Computed values

- BeZnGe$_{2}$N$_{4}$ (I-4, #82): HSE06 calculated band gap E$_{g}$ 3.83 eV
- hexagonal VSi$_{2}$: MACE-MPA-0 (machine-learned potential) formation energy -0.49 eV atom⁻¹ [measured: formation enthalpy = -112 kJ/mol (give or take 0.021, by high-temperature calorimetry)]
- Heusler YAg$_{2}$In: HISS mean atomic volume 21.2 A^3/atom [measured: volume = 20.66 Å³/atom (diffraction)]
- VO$_{2}$At (Cmcm, #63): HLE17 DOS near E$_{F}$ (about ±0.2 eV) 0.292 states/eV per atom, spin polarization near E$_{F}$ 32.35 %, highest spin magnetic moment among all atomic sites 1.253 μ_B
- MnCoNiTl (F-43m, #216): PET-OMat-S (machine-learned potential) formation energy 0.23 eV atom⁻¹
- MnAl2 (P4/mmm): r²SCAN+SOC DOS near E$_{F}$ (about ±0.4 eV) 0.482 states/eV per atom, highest spin magnetic moment among all atomic sites 2.267 μ_B, maximum absolute local orbital moment 0.005 μ_B
- Li$_{5}$PS (P4/mmm, #123): PBEsol elastic stiffness coefficient c$_{13}$ 26.07 GPa, elastic stiffness coefficient c$_{33}$ 72.71 GPa, elastic stiffness coefficient c$_{44}$ 49.56 GPa, isotropic Poisson ratio (VRH) 0.157, longitudinal sound velocity v$_{l}$ (polycrystalline) 7.535 km/s, polycrystalline shear wave velocity 4.806 km/s
- SrMgTl$_{2}$Cl$_{6}$ (R-3, #148): LDA formation energy -1.83 eV atom⁻¹
- MgCdIn4O8 (F-43m): r2SCAN density 6.422 g/cm³, mean nearest-neighbor separation 2.132 Å, length of lattice vector a 9.081 Å, average distance from Cd to its 4 nearest neighbors 2.169 Å, average distance from Mg to its 4 nearest neighbors 2.071 Å
- MgZr$_{2}$In (Fmmm, #69): r2SCAN length of lattice vector a 6.225 Å, b lattice parameter 6.292 Å, c 8.916 Å, density 6.117 g/cm³, mean nearest-neighbor separation 3.112 Å, average distance from Zr to its 12 nearest neighbors 3.137 Å
- MnFe2Ni (I4/mmm), -1% biaxial strain in the (001) plane: r2SCAN (remark: doubtful: it relaxed to a cell whose proportions differ from the given one's by over 8%) calculated band gap E$_{g}$ 0.00 eV
- BaMnGe (P4/nmm, #129), (100) in-plane biaxial strain of -2%: PBEsol net magnetization 0.75 Bohr magnetons per atom
- PtSnS (Pca2$_{1}$, #29): r2SCAN density 9.822 g/cm³, mean nearest-neighbor separation 2.502 Å, length of lattice vector a 6.166 Å, b lattice parameter 6.172 Å, c 6.145 Å, average distance from Sn to its 4 nearest neighbors 2.605 Å [measured: PtSnS (orthorhombic): density = 10.06 g/cm³ (X-ray density)]
- BeZn$_{2}$SeTe$_{2}$ (P6$_{3}$mc, #186): LDA formation energy -0.45 eV atom⁻¹
- SiC (P3m1, #156): PBEsol formation energy -0.27 eV atom⁻¹ [measured: SiC (phase not stated): formation enthalpy = -67 kJ/mol, or -0.347 eV/atom (298 K)]
- ordered Mg$_{0.75}$Hg$_{0.25}$Te (Cmmm, #65): r2SCAN density 5.978 g/cm³, mean nearest-neighbor separation 2.936 Å, length of lattice vector a 8.451 Å, b lattice parameter 12.17 Å, c 4.234 Å, average distance from the Te site to its 6 nearest neighbors 3.010 Å
- Ta$_{2}$PtPd (Amm2, #38): r2SCAN density 16.75 g/cm³, mean nearest-neighbor separation 2.764 Å, length of lattice vector a 4.486 Å, b lattice parameter 2.790 Å, c 10.51 Å, average distance from the Ta site to its 7 nearest neighbors 2.778 Å
- Cd2Hg2ZnTe5 (Imm2): PBEsol lowest Γ-point phonon frequency excluding acoustic modes (imaginary reported as negative) 20.23 cm⁻¹, mean phonon thermal conductivity κ$_{ph}$ at a temperature of 300 K 1.605 W/mK, isotopically pure lattice thermal conductivity κ$_{pure}$ at 300 K, averaged over x, y and z 1.616 W/mK
- Na2HgSiS3Se (Cm), on the lattice of Ag2HgSiS3Se: r2SCAN lowest Γ-point phonon frequency excluding acoustic modes (imaginary reported as negative) 16.26 cm⁻¹
- Hf$_{3}$SnSe$_{8}$ (P2, #3): r2SCAN DOS near E$_{F}$ (about ±0.4 eV) 0.138 states/eV per atom
- rock-salt NbC (Fm-3m, #225), [110]–[001] shear strain: +5.4%: rev-vdW-DF2 DOS near E$_{F}$ (about ±0.2 eV) 0.374 states/eV per atom, mean Fermi velocity ⟨v$_{F}$⟩ 7.827 10⁵ m/s, strain energy 16.83 meV atom⁻¹, shear stress component 8.946 GPa
- MgSiO3 post-perovskite (Cmcm), +1% uniaxial strain along [010]: RS-DDH calculated E$_{g}$^dir 8.215 eV [measured: unstrained MgSiO3 (enstatite, Pbca): band gap = 8.8 eV (300 K, normal-incidence specular reflectance)]
- LiVF$_{6}$ (C2/m, #12), [001] axis strained by +2.4%, remaining dimensions unchanged: r2SCAN mean nearest-neighbor separation 1.806 Å, shortest V–neighbor distance in the first coordination shell 1.780 Å, first-shell V bond distance (max.) 1.781 Å
- H4SnNI3 (R3): MACE-MPA-0 (machine-learned potential) (remark: without LO-TO splitting) highest optical phonon frequency at Γ 3193 cm⁻¹